Computed values

HSE06 gives zinc-blende CdTe [F-43m] (+0.8% uniaxial strain along [110]) a volume per atom of 35 Å³ per atom. Measurements on unstrained CdTe (F-43m) find a volume of 34.01 Å³/atom (diffraction).

MACE-MPA-0 (machine-learned potential) gives ordered LiGa₀.₅Al₀.₅SeS [#5] a volume per atom of 22 Å³ per atom.

HISS gives Cr₂MoRh₉ [#164] (remark: doubtful) a volume per atom of 14 Å³ per atom.

N12 gives BaHCl₂ [#10] a volume per atom of 24 Å³ per atom.